{"compound": "NiAs-type AuSn", "method": "r2SCAN meta-GGA", "remark": "doubtful: the k-mesh, or the interpolation on it, may be too coarse", "minimum first-shell coordination distance d_min of Au [Å]": 2.791}
{"compound": "Sc3NiCu2", "space_group": "P4/mmm", "method": "r2SCAN+rVV10", "atomic volume [Å³ per atom]": 16.3}
{"compound": "trigonal Mo2RhS2Se4", "space_group": "P3m1, trigonal", "method": "r2SCAN meta-GGA", "remark": "doubtful: it includes the strain energy of another functional's geometry", "heat of formation [eV/atom]": -0.53}
{"compound": "cubic ScGaF6", "space_group": "Fm-3m, cubic", "method": "DFT (PBEsol)", "calculated bandgap energy [eV]": 6.67}
{"compound": "tetragonal MgTi2Au3", "space_group": "P4/mmm, tetragonal", "method": "PBEsol+DMFT", "maximum long-time d-shell magnetic moment in the paramagnetic phase [μB]": 0.537, "maximum short-time (τ = 0) d-shell moment [μB]": 1.721, "m*/m_band": 1.487}
{"compound": "rhombohedral Ba2In3Ge", "space_group": "R-3m, rhombohedral", "method": "DFT (PBEsol)", "bulk modulus B_0 [GPa]": 42}
{"compound": "monoclinic Na2ZnGeSe4", "space_group": "Pc, monoclinic", "method": "PET-MAD-S 1.6 (machine-learned potential)", "atomic volume [Å³ per atom]": 26.4}
{"compound": "orthorhombic LiHSe", "space_group": "Ama2, orthorhombic", "method": "DFT (PBEsol)", "low-frequency dielectric constant": 5.4}
{"compound": "monoclinic Ag3AlGa2O6", "space_group": "C2/m, monoclinic", "system": "-1% uniaxial deformation along [001]", "method": "r2SCAN meta-GGA", "remark": "without LO-TO splitting", "highest phonon wavenumber at q = 0 (without LO–TO splitting) [cm⁻¹]": 688}
{"compound": "monoclinic PbSi5", "space_group": "C2/m, monoclinic", "system": "(001) plane strained biaxially by +1.2%", "method": "r2SCAN meta-GGA", "unit cell dimension a [Å]": 17.83, "b [Å]": 4.045, "unit-cell parameter c [Å]": 7.970, "volumetric mass density [g/cm³]": 4.128, "average nearest-neighbor distance [Å]": 2.406, "minimum first-shell coordination distance d_min of Pb [Å]": 2.629}
{"compound": "monoclinic Ba2PbSnO6", "space_group": "C2/m, monoclinic", "method": "mBJ", "m_e* [mₑ]": 0.28}
{"compound": "MgAl2O4", "space_group": "Cmcm", "method": "GW (G0W0@r2SCAN)", "calculated smallest direct gap [eV]": 8.306}
{"compound": "orthorhombic Nb2Pd3", "space_group": "Immm, orthorhombic", "method": "HSEsol+SOC", "calculated bandgap energy [eV]": 0.00}
{"compound": "tetragonal ZrTaSi", "space_group": "P4/nmm, tetragonal", "method": "SCAN", "heat of formation [eV/atom]": -0.74}
{"compound": "cubic LaPdIn2", "space_group": "Fm-3m, cubic", "measured": "LaPdIn2 (Cmcm): volume 23.24 Å³/atom (diffraction)", "method": "r2SCAN meta-GGA", "atomic volume [Å³ per atom]": 23.5}
{"compound": "monoclinic AuAlS2", "space_group": "P2/c, monoclinic", "system": "+0.75% uniaxial deformation along [001]", "method": "PET-OMat-S+D3(BJ) (machine-learned potential)", "minimum optical phonon frequency ω_min at the Γ point (imaginary modes negative) [cm⁻¹]": 44.44}
{"compound": "orthorhombic GeSi3", "space_group": "Pmmn, orthorhombic", "method": "GFN1-xTB (tight binding)", "calculated smallest direct gap [eV]": 0.486}
{"compound": "tetragonal MoRu3Si2", "space_group": "P4/mmm, tetragonal", "method": "DFT (PBEsol)", "atomic volume [Å³ per atom]": 12.9}
{"compound": "chalcopyrite CuBSe2", "space_group": "I-42d", "system": "-3% biaxial strain in the (100) plane", "method": "HISS+SOC", "calculated bandgap energy [eV]": 2.47}
{"compound": "orthorhombic Hf2NbTiN4", "space_group": "Pmm2, orthorhombic", "method": "optB86b-vdW", "electronic density of states near the Fermi level (within about 0.2 eV) [states/eV per atom]": 0.358}
{"compound": "Cs2NiF5", "space_group": "P4/mmm", "method": "PBEsol+U", "max. atomic spin moment m_s [μB]": 2.323}
{"compound": "2H-SiC", "space_group": "P6_3mc, hexagonal", "system": "-0.8% uniaxial deformation along [1-100]", "measured": "unstrained SiC (P63mc): volume 10.34 Å³/atom (diffraction)", "method": "EDIP (force field)", "atomic volume [Å³ per atom]": 10.3}
{"compound": "cubic W6PtAg", "space_group": "Pm-3, cubic", "method": "HSE12s+SOC", "calculated bandgap energy [eV]": 0.00}
{"compound": "half-Heusler NbIrGe", "method": "HSE06 hybrid DFT", "remark": "doubtful: it includes the strain energy of another functional's geometry", "heat of formation [eV/atom]": -0.83}
{"compound": "hexagonal K2Ag2SeTe", "space_group": "P-6m2, hexagonal", "method": "DFT (PBEsol)", "atomic volume [Å³ per atom]": 28.8}
{"compound": "AcLuTe3", "space_group": "Cmcm", "method": "r2SCAN meta-GGA", "minimum optical phonon frequency ω_min at the Γ point (imaginary modes negative) [cm⁻¹]": 42.28}
{"compound": "orthorhombic Ti2NbRhAl4", "space_group": "Pmmm, orthorhombic", "method": "DFT (PBEsol)", "atomic volume [Å³ per atom]": 15.3}
{"compound": "trigonal AgTlSnF6", "space_group": "P312, trigonal", "method": "SevenNet-l3i5 (machine-learned potential)", "Hill shear modulus [GPa]": 6.43, "isotropic Young's modulus in the Voigt–Reuss–Hill (VRH) scheme [GPa]": 17.55, "elastic constant C11 [GPa]": 41.38, "elastic constant C12 [GPa]": 30.47, "elastic constant C13 [GPa]": 16.12, "elastic constant C33 [GPa]": 18.58}
{"compound": "orthorhombic Zn2PN3", "space_group": "Cmc2_1, orthorhombic", "system": "(010) plane strained biaxially by -1%", "method": "r2SCAN+D4", "direction-averaged optical dielectric constant": 5.001, "static refractive index n(0) averaged over directions": 2.236}
{"compound": "trigonal CaCd2Sb2", "space_group": "P-3m1, trigonal", "system": "2 GPa", "method": "HSE06 hybrid DFT", "calculated smallest direct gap [eV]": 0.932}
{"compound": "NiAs-type PtSn", "space_group": "P6_3/mmc, hexagonal", "measured": "volume 19.78 Å³/atom (diffraction)", "method": "SOGGA", "atomic volume [Å³ per atom]": 19.8}
{"compound": "AgSCO3F3", "space_group": "R-3", "method": "DFT-LDA", "heat of formation [eV/atom]": -1.39}